When rhombohedral GeSb₂S₄ in R-3m (-3% biaxial strain in the (0001) plane, other dimensions held) is calculated with mBEEF, the theoretical band gap is 0.55 eV. We ran hybrid DFT (HSE06) on trigonal Mo₄S₂Se₅Te in P3m1 (on the lattice of Ti4S2Se5Te) and found that its theoretical band gap is 0.00 eV. As measured, ZnSe (phase not stated) has a band gap of 2.7 eV (300 K, direct; zincblende and wurtzite not distinguished). We ran hybrid DFT (HSE06) on tetragonal ZnSe in I4/m and found that its theoretical band gap is 2.34 eV. We ran RS-DDH on orthorhombic Cs₂TiSe₃ in Cmcm (-2% biaxial strain in the (010) plane) and found that its theoretical band gap is 2.04 eV. We ran r²SCANh on tetragonal In₂MnSnS₄ in I-42m and found that its theoretical band gap is 0.81 eV. In the lab, unstrained TiTe2 (P-3m1) shows a band gap of 0 eV (metallic, no gap). When hexagonal TiTe₂ in P6₃mc (+4.5% biaxial strain in the (0001) plane) is calculated with DFT (r2SCAN), the theoretical band gap is 0.00 eV. When monoclinic MnC₂N₂SeS in Cm is calculated with evGW@r²SCAN (remark: not the ground state), the theoretical band gap is 5.06 eV. We ran HISS on tetragonal LaTi₂Ir₃ in P4/mmm and found that its theoretical band gap is 0.00 eV. We ran DD-r²SCANH+SOC on rhombohedral ordered In₀.₇₅Al₀.₂₅N in R3m and found that its theoretical band gap is 1.27 eV. We ran DFT (r2SCAN) on monoclinic Cs₂SrCd₂S₄ in C2/m (on the lattice of Cs2SrZn2S4) and found that its theoretical band gap is 2.50 eV. We ran rSCAN on tetragonal TaGa₂Al₃ in P-4m2 and found that its theoretical band gap is 0.00 eV. When TiCu2Al in F-43m is calculated with hybrid DFT (HSE06), the theoretical band gap is 0.00 eV. When Ba2NF in R-3m (at 2 GPa) is calculated with DD-RSH-CAM, the theoretical band gap is 2.51 eV. We ran rSCAN on tetragonal Cs₂BaCl₂Br₂ in I4/mmm and found that its theoretical band gap is 4.84 eV. As measured, BaMoO4 (scheelite, I41/a) has an optical gap of 4.47 eV (powder, ball-milled 30 min at 850 rpm, crystallite size 27 nm, UV-Vis absorption). We ran DD-PBE0 on orthorhombic BaMoO₄ in Cmcm and found that its theoretical band gap is 6.86 eV. We ran hybrid DFT (HSE06) on orthorhombic ordered Mg₀.₇₅Cd₀.₂₅O in Imm2 and found that its theoretical band gap is 3.33 eV. When monoclinic InAl₃N₂P₂ in Cm is calculated with DFT (r2SCAN), the theoretical band gap is 0.00 eV. We ran r²SCAN+SOC on orthorhombic ordered SnSe₀.₅Te₀.₅ in Pmmn (remark: doubtful: the gap is so narrow that the bands may be crossed or inverted) and found that its theoretical band gap is 0.14 eV. We ran hybrid DFT (HSE06) on orthorhombic TiGeSi₂O₈ in Immm (+1.6% biaxial strain in the (001) plane, other dimensions held) and found that its theoretical band gap is 3.46 eV. When monoclinic TiAlRu₂ in C2/m is calculated with HISS, the theoretical band gap is 0.00 eV. When triclinic MgZnCdSe₂Te in P1 is calculated with sX-LDA, the theoretical band gap is 1.82 eV. We ran TASK on rhombohedral NaLuPo₂ in R-3m (+2.4% uniaxial strain along [11-20]) and found that its theoretical band gap is 2.25 eV. When cubic LiHfPtTl in F-43m is calculated with B1WC, the theoretical band gap is 1.59 eV. When rhombohedral B₅Al₂P₄As₃ in R3m is calculated with DFT (PBEsol), the theoretical band gap is 0.00 eV.